Calculated properties

| crystal | space group | case | theory | remark | result | measured |
|---|---|---|---|---|---|---|
| Pb2GeCl6 | No. 166 | - | LDA | - | calculated minimum direct energy gap 2.456 eV | - |
| YTaN2O | No. 69 | - | r2SCAN | - | calculated minimum direct energy gap 1.319 eV | YTaN2O (alloy, Pnma): band gap 2.1 eV (diffuse reflectance) |
| Ag3TeS3F | No. 160 | - | sX-LDA | - | calculated minimum direct energy gap 2.326 eV; harmonic mean of the directional hole effective masses 0.662 m0 | - |
| C6Cl4S6Ru2 | No. 12 | at 2 GPa | DSH | - | calculated minimum direct energy gap 4.041 eV | - |
| gamma-SeO2 | No. 26 | -3% biaxial strain in the (001) plane, other dimensions held | HSEsol | - | calculated minimum direct energy gap 5.345 eV | - |
| Au5FCl4 | I4/mmm | - | HSE06@PBE | - | calculated minimum direct energy gap 2.306 eV | - |
| Ba2LaNbO6 | C2/m | -3% uniaxial strain along [010] | HSE06 | - | calculated minimum direct energy gap 4.751 eV; strain energy 7.123 meV atom⁻¹; uniaxial stress (tension positive) -4.599 GPa | - |
| Ga8N2AsP3Sb2 | No. 5 | - | HSE06 | - | calculated minimum direct energy gap 1.543 eV; 50th-percentile optical transition energy 4.759 eV | - |
| CCl3F3Si | No. 12 | at 1 GPa | r2SCAN+D3(BJ) | - | calculated minimum direct energy gap 6.747 eV | - |
| enargite-type Cu3PSe4 | - | - | HSE06 | doubtful: the result may owe much to the strain of another method's geometry | calculated minimum direct energy gap 1.133 eV | band gap 1.35 eV (optical band gap) |
| C7H8N4S | No. 4 | -3% biaxial strain in the (001) plane, other dimensions held | r2SCAN+D3(BJ) | - | calculated minimum direct energy gap 2.874 eV | - |
| ZrRuFeGe | No. 216 | - | HSE06 | - | calculated minimum direct energy gap 1.442 eV | - |